First-principles data

Al2ScP6 in P6/mmm by MACE-MPA-0 (machine-learned potential) (remark: doubtful: it relaxed to a cell whose proportions differ from the given one's by over 8%) -> volume 19.2 Å³ per atom
Pb4Mg2Se5Te in P-3m1, +1.2% biaxial strain in the (11-20) plane by DFT (r2SCAN) -> volume 27.8 Å³ per atom
TaY2N3O in Immm, external pressure of 15 GPa by hybrid DFT (HSE06) -> volume 12.6 Å³ per atom
Mg2Ag3Cd3 in P-6m2, +0.8% uniaxial strain along [1-100] by DFT (r2SCAN) -> volume 19.0 Å³ per atom
TiNbN in P4/nmm by optB86b-vdW -> volume 12.7 Å³ per atom
Ni6N in P-31m by MACE-MPA-0 (machine-learned potential) -> volume 10.1 Å³ per atom
C4H20Cl6Ir2O6 in P-1, -3% uniaxial strain along [100] by HSE06+D3 -> volume 10.9 Å³ per atom
CdMnGe in P4/nmm by MACE-MPA-0 (machine-learned potential) -> volume 17.5 Å³ per atom
GaZn3Ag4Ca2 in P-4m2 by DFT (r2SCAN) -> volume 20.2 Å³ per atom
magnesium indium telluride (MgIn2Te4) in I422, external pressure of 4 GPa by SevenNet-l3i5 (machine-learned potential) -> volume 29.6 Å³ per atom
Al2Ga5P4Sb3 in R3m, +1.2% biaxial strain parallel to (10-10) by DFT (PBEsol) -> volume 24.1 Å³ per atom
Nb8Mo6FeNi in Fmmm, at 3 GPa by DFT (r2SCAN) -> volume 15.9 Å³ per atom
CuIr2Zr3 in Cmmm by DFT (r2SCAN) -> volume 17.6 Å³ per atom
NbTaMn4O9 in P3c1 by PET-OMat-S (machine-learned potential) -> volume 12.2 Å³ per atom
Hg4PbMg2S7 in R3m by PET-OMat-S (machine-learned potential) -> volume 26.9 Å³ per atom
Mn8Ge in I4/mmm, +1.6% biaxial strain parallel to (001) by DFT (PBEsol) -> volume 10.8 Å³ per atom
SnHg2GeP4 in I-4 by DFT (PBEsol) -> volume 23.6 Å³ per atom
Hf2CS MAX phase in P63/mmc, -1% biaxial strain parallel to (0001) by DFT (r2SCAN) -> volume 14.6 Å³ per atom
Zr2Hf2C3O in R-3m, external pressure of 15 GPa by TM -> volume 11.7 Å³ per atom
Ta3HfBe8 in Fmmm by SCAN+rVV10 -> volume 11.6 Å³ per atom
SbNO2F6 in Cmmm, external pressure of 8 GPa by rev-vdW-DF2 -> volume 11.1 Å³ per atom
Al8Fe4La in I4/mmm, ferromagnetic order by DFT (r2SCAN) -> volume 15.2 Å³ per atom
WN in I41md by rMS-RPBEl -> volume 10.2 Å³ per atom [measured: WN (P-6m2): volume = 10.23 Å³/atom (diffraction)]
C6H3F3 in C2/c, at 4.5 GPa by r2SCAN+D4 -> volume 8.7 Å³ per atom [measured: C6H3F3 (C2/c) at ambient pressure: volume = 11.65 Å³/atom (233 K, diffraction)]